Calculated properties

We ran DD-RSH-CAM with spin-orbit coupling on trigonal ScY2N3 (space group #164) and found that its calculated bandgap energy is 0.98 eV.
We ran r2SCAN on orthorhombic ZnFe4 (space group #69) and found that its calculated bandgap energy is 0.00 eV.
We ran DD-r2SCANH with spin-orbit coupling on orthorhombic ZnK2GeO4 (space group #29) and found that its calculated bandgap energy is 6.74 eV.
We ran G0W0 with spin-orbit coupling on Nowotny–Juza lithium zinc phosphide and found that its calculated bandgap energy is 2.07 eV. Measurements on it find a band gap of 2.04 eV (direct).
When CaGe2O5 (space group P-1) is calculated with HSE06, the calculated bandgap energy is 4.56 eV.
We ran GW (G0W0@r2SCAN) on HfZrO4 (space group P-1) (start: r²SCAN) and found that its calculated bandgap energy is 5.80 eV.
We ran HSE06 on cubic Ga3Fe2Y3O12 (space group #230) and found that its calculated bandgap energy is 4.06 eV.
We ran r2SCAN+rVV10 on Nd2CuTe4 (space group P21) (remark: 4f levels left out) and found that its calculated bandgap energy is 0.00 eV.
When rhombohedral HfSr4O6 (space group #167) is calculated with evGW0, the calculated bandgap energy is 6.25 eV.
We ran r2SCAN on orthorhombic IrNaGe (space group #62) and found that its calculated bandgap energy is 0.00 eV.
We ran HSE06 on orthorhombic Au2BaAs4 (space group #70) and found that its calculated bandgap energy is 0.55 eV.
We ran HSE06 on orthorhombic AlMgNa2F7 (space group #74) and found that its calculated bandgap energy is 9.27 eV.
When orthorhombic VAgRb2Se4 (space group #70) is calculated with HSE06, the calculated bandgap energy is 1.98 eV.
We ran r2SCAN on gamma-nickel and found that its calculated bandgap energy is 0.00 eV. In the lab, it shows a band gap of 0 eV (a metal, no gap).
We ran evGW0 on scheelite-type CaMoO4 (space group I41/a) and found that its calculated bandgap energy is 6.29 eV. In experiments on it, the band gap is 4.76 eV (single crystal, optical absorption edge).
When hexagonal Al3Zr3C5 (space group #194) is calculated with HSE06, the calculated bandgap energy is 0.00 eV. As measured, it has a band gap of 0 eV (metallic, no gap).
When orthorhombic sodium iron trifluoride (space group #62) is calculated with r2SCAN+U, the calculated bandgap energy is 3.02 eV.
We ran r2SCAN+rVV10 on ZrRhP (space group Pnma) and found that its calculated bandgap energy is 0.00 eV.
We ran HSE06 on orthorhombic Rb2SeS (space group #63) and found that its calculated bandgap energy is 2.04 eV.
When triclinic Mg3Si4O10F2 (space group #2) is calculated with HSE06, the calculated bandgap energy is 7.33 eV.
We ran HSE06 on rhombohedral SnCa3Te4 (space group #166) and found that its calculated bandgap energy is 1.87 eV.
When tetragonal Be2BaN2 (space group #140) is calculated with evGW0, the calculated bandgap energy is 2.90 eV.
When orthorhombic Al2Tc (space group #70) is calculated with r2SCAN, the calculated bandgap energy is 0.00 eV.
We ran HSE06 on tetragonal SnIn2Se (space group #122) and found that its calculated bandgap energy is 0.13 eV.
When stibioclaudetite (SbAsO3) (space group P21/c) is calculated with r2SCAN+rVV10, the calculated bandgap energy is 3.78 eV.
We ran DD-r2SCANH with spin-orbit coupling on monoclinic Sn7MgBa8O16 (space group #8) and found that its calculated bandgap energy is 2.43 eV.
When La16Ga15SbO48 (space group R-3) (start: r²SCAN) is calculated with GW (G0W0@r2SCAN), the calculated bandgap energy is 3.58 eV.
When monoclinic AuK5Cl4 (space group #12) is calculated with r2SCAN+rVV10, the calculated bandgap energy is 3.71 eV.
When monoclinic Rh4GeAs3 (space group #6) is calculated with r2SCAN, the calculated bandgap energy is 0.00 eV.
We ran HSE06 on tetragonal TiSr2Si2O8 (space group #100) and found that its calculated bandgap energy is 6.08 eV.
We ran r2SCANh on orthorhombic Mo8Sc15YO48 (space group #42) and found that its calculated bandgap energy is 2.93 eV.
When monoclinic magnesium aluminate (space group #14) is calculated with HSE06, the calculated bandgap energy is 5.71 eV.